Li$_2$CrNiO$_4$ in No. 74 by PBE+U => maximum spin magnetic moment on a single atom 2.650 Bohr magnetons
SrHfRu2Ge2 in Pmn21, +2% uniaxial strain along [010] by PBE => volume per atom 19.7 Å³/atom
elpasolite Cs$_2$LiYCl$_6$ in No. 225, -1% strain applied along the [110] axis by PBEsol (remark: without LO-TO splitting) => highest optical phonon frequency at Γ 283 1/cm
L11 CoPt by r2SCAN => magnetic moment per atom 1.10 μB/atom [experimental value: CoPt (tetragonal, P4/mmm): saturation moment per atom 1.18 μB]
Sn$_2$Si$_4$C$_3$Ge$_3$ in No. 156, pressure: 4 GPa by r2SCAN => electronic density of states near the Fermi level (within about 0.4 eV) 0.247 states/eV per atom
WGeSi in Pm, +2% biaxial strain in the (001) plane by PET-OMAD-S (machine-learned potential) => ΔE vs. the undeformed cell 15.56 meV atom⁻¹, average of the two in-plane principal stresses (tension taken as positive) 8.543 GPa
BaPb$_3$ in No. 166, shear strain of +0.75% between the [0001] and [11$\bar{2}$0] directions by LDA => electronic density of states near the Fermi level (within about 0.4 eV) 0.512 states/eV per atom
La2YAlO6 in P3m1 by PBE (remark: doubtful) => hole effective mass m$_h$* harmonically averaged over directions 4.913 mₑ
CaMoS$_2$Cl in No. 119, uniaxial strain ∥ [100]: +3%, transverse dimensions constant by LDA => mean nearest-neighbour (NN) spacing 2.453 Å, shortest S–neighbor distance in the first coordination shell 2.267 Å, longest S bond length in the first coordination shell 2.280 Å
InGaO$_3$ in No. 8, -1.6% strain applied along the [001] axis by PBEsol => m$_e$* 0.18 mₑ
Gd2Cu9Mn3P7 in Pm by PBE+U => volume per atom 14.3 Å³/atom [experimental value: Gd2Cu9Mn3P7 (P-6): volume 14.43 Å³/atom (173 K, diffraction)]
Ga$_5$PAs$_4$ in No. 160, biaxially strained by -1% in the (0001) plane by PBE => volume per atom 22.8 Å³/atom
NbSF2 in P4/mmm, -4.5% biaxial strain in the (001) plane, other dimensions held by SevenNet-l3i5 (machine-learned potential) => ΔE vs. the undeformed cell 72.56 meV atom⁻¹, average of the two in-plane principal stresses (tension taken as positive) -14.08 GPa
WMoRhCo in No. 47, pressure: 7.5 GPa by PBE => cell parameter a 3.812 Å, b 3.786 Å, unit cell dimension c 3.777 Å, density 13.45 g/cm³, mean nearest-neighbour (NN) spacing 2.674 Å, average of the 12 shortest interatomic distances from the W site 2.681 Å
ZrPtSe$_4$ in No. 164 by PBE+D3(BJ) => electronic density of states near the Fermi level (within about 0.2 eV) 0.175 states/eV per atom, unscreened plasma energy averaged over polarisation directions 1.565 eV, ab-plane unscreened plasma frequency 1.654 eV, c-axis Drude plasma frequency 1.371 eV, direction-averaged ρλ 67.41 10⁻¹⁶ Ω m², ab-plane ρ × λ 57.04 10⁻¹⁶ Ω m²
Ta3N5 in Cmcm, -2.4% biaxial strain in the (001) plane by CHGNet 0.3.0+D3(BJ) (machine-learned potential) => volume per atom 12.6 Å³/atom [experimental value: unstrained Ta3N5 (Cmcm): volume 12.82 Å³/atom (diffraction)]